Calculated properties

According to PBEsol, WSeO₆ [P6/mmm] has an atomic volume of 14.4 Å3/atom.
At the AM05 level, Al₄GaP₅ [I-4m2] (+0.5% biaxial strain in the (001) plane) shows an atomic volume of 20.7 Å3/atom.
According to LDA, B1 yttrium nitride has an atomic volume of 14.0 Å3/atom. Experimentally, it has a volume of 14.50 Å³/atom (diffraction).
According to MACE-MPA-0 (machine-learned potential), AuCsSe [Cmcm] (+2.4% uniaxial strain along [100]) has an atomic volume of 39.8 Å3/atom. Experimentally, unstrained AuCsSe (Cmcm) has a volume of 35.34 Å³/atom (diffraction).
At the PET-OMAD-S (machine-learned potential) level, TaW3Si3Ge [Pmm2] (-1.6% biaxial strain in the (100) plane) shows an atomic volume of 14.8 Å3/atom.
At the rigid-ion Morse (force field) level, MgSn2O5 [Cmcm] (-1% uniaxial strain along [010]) shows an atomic volume of 12.9 Å3/atom.
At the PBEsol level, GaAl₃P₄ [P-43m] (+1.5% uniaxial strain along [001]) shows an atomic volume of 20.5 Å3/atom.
At the PBEsol level, C14 Laves phase NbFe₂ [P6₃/mmc] (remark: doubtful) shows an atomic volume of 12.3 Å3/atom.
At the r2SCAN+rVV10 level, 2H-WS2 [P63/mmc] shows an atomic volume of 18.1 Å3/atom. When it is measured, the volume is 17.68 Å³/atom (diffraction).
According to WC, MgCdZnSe3 [P3m1] has an atomic volume of 26.0 Å3/atom.
According to PBE, Nb₄TiC₂N₃ [R-3m] has an atomic volume of 10.8 Å3/atom.
At the PBEsol level, ScGaN2 [P4/mmm] shows an atomic volume of 10.4 Å3/atom.